Formula	Symmetry	System	Method	Remark	Result	measured
TaNbC	P3m1	-	WC	doubtful: it includes the strain energy of another functional's geometry	formation energy per atom -0.6 eV per atom	-
NbMo4	Fmmm	(010) surface, 6.7 Å film	HISS	-	computed electronic band gap 0.0 eV	-
Mo2TaN3	P-31m, No. 162	neutral nitrogen monovacancy, 36-atom supercell, referenced to the pure elements	PBEsol	-	formation energy E_f 2.4 eV	-
ferroelectric TaLiO3	-	-	HSE06	-	computed largest eigenvalue gap in the neighborhood of the Fermi level 5.423 eV; computed ε(lowest unoccupied) − ε(highest occupied) 5.423 eV	optical gap 4.64 eV (single crystal, optical absorption)
In2AgNaTe4	I-42m, No. 121	-	HISS	-	computed largest eigenvalue gap in the neighborhood of the Fermi level 1.424 eV; computed ε(lowest unoccupied) − ε(highest occupied) 1.424 eV	-
ordered Mg0.5Zn0.5S	Pna2_1, No. 33	substitutional iodine impurity at the sulfur site (site 2 of 2), site fraction 1/16	WC	doubtful: it includes the strain energy of another functional's geometry	substitution energy E_sub 2.6 eV	-
AlGa2As3	Cc, No. 9	neutral interstitial aluminum, 48-atom supercell, referenced to the pure elements	r2SCAN+D3(BJ)-ATM	-	formation energy E_f 3.4 eV	-
AlB2-type ScB2	-	substitutional lutetium impurity at the scandium site, site fraction 1/18	r2SCAN+D3(BJ)+SOC	-	N(E) within ~0.4 eV of EF 0.275 states/eV per atom	-